{"compound": "C24H34N2O12", "space_group": "No. 2", "method": "HSE06 hybrid DFT", "computed electronic band gap [eV]": 3.06}
{"compound": "CaLaAuGe", "space_group": "F-43m", "method": "HSE06 hybrid DFT", "computed electronic band gap [eV]": 0.00}
{"compound": "AgBiLa2S5", "space_group": "No. 62", "method": "HSE06 hybrid DFT", "computed electronic band gap [eV]": 1.91}
{"compound": "LiMnO6Os", "space_group": "No. 5", "method": "HSE06 hybrid DFT", "computed electronic band gap [eV]": 1.55}
{"compound": "Ag2BaGeTe4", "space_group": "No. 23", "method": "r²SCAN+rVV10", "computed electronic band gap [eV]": 0.00}
{"compound": "NaGaCl3", "space_group": "P21/m", "method": "r²SCAN+rVV10", "computed electronic band gap [eV]": 4.37}
{"compound": "MnRh3H4", "space_group": "Pm-3m", "method": "r2SCAN meta-GGA", "computed electronic band gap [eV]": 0.00}
{"compound": "NaO7RaScSi2", "space_group": "No. 11", "method": "HSE06 hybrid DFT", "computed electronic band gap [eV]": 6.21}
{"compound": "MnTe6V2", "space_group": "No. 12", "method": "HSE06 hybrid DFT", "computed electronic band gap [eV]": 0.00}
{"compound": "Cs3H8Re", "space_group": "No. 121", "method": "r2SCAN meta-GGA", "computed electronic band gap [eV]": 2.18}
{"compound": "InSn2Bi", "space_group": "Pmmn", "method": "HSE06 hybrid DFT", "computed electronic band gap [eV]": 0.00}
{"compound": "ClLaO4Se", "space_group": "No. 12", "method": "HSE06 hybrid DFT", "computed electronic band gap [eV]": 4.96}
{"compound": "AgMn2O6Pa", "space_group": "No. 146", "method": "HSE06 hybrid DFT", "computed electronic band gap [eV]": 1.59}
{"compound": "RbKLi2Te2", "space_group": "P4mm", "method": "r²SCAN+rVV10", "computed electronic band gap [eV]": 2.94}
{"compound": "Cl2EuN2Sr3", "space_group": "No. 8", "method": "HSE06 hybrid DFT", "computed electronic band gap [eV]": 1.42}
{"compound": "monoclinic Dy2O3", "space_group": "No. 12", "method": "HSE06 hybrid DFT", "remark": "4f levels left out", "computed electronic band gap [eV]": 5.56, "measured": "Dy2O3 (Ia-3): band gap = 4.8 eV"}
{"compound": "CaB5O8(OH)·H2O", "space_group": "No. 14", "method": "HSE06 hybrid DFT", "computed electronic band gap [eV]": 7.33}
{"compound": "CaCl8Li2Mo", "space_group": "No. 2", "method": "HSE06 hybrid DFT", "computed electronic band gap [eV]": 1.74}
{"compound": "As2K2S6Sn", "space_group": "No. 147", "method": "r²SCAN+rVV10", "computed electronic band gap [eV]": 1.42, "measured": "band gap = 1.89 eV (powder, diffuse reflectance)"}
{"compound": "NiPS", "space_group": "No. 198", "method": "HSE06 hybrid DFT", "computed electronic band gap [eV]": 0.00}
{"compound": "LiTlPo", "space_group": "P4/nmm", "method": "HSE06 hybrid DFT", "computed electronic band gap [eV]": 1.12}
{"compound": "Ba2SrBi6Ta6O27", "space_group": "Immm", "method": "HSE06 hybrid DFT", "computed electronic band gap [eV]": 3.58}
{"compound": "SrLuCuS3", "space_group": "Cmcm", "method": "HSE06 hybrid DFT", "computed electronic band gap [eV]": 2.26}
{"compound": "AgIrO3", "space_group": "No. 2", "method": "r2SCAN meta-GGA", "computed electronic band gap [eV]": 0.00}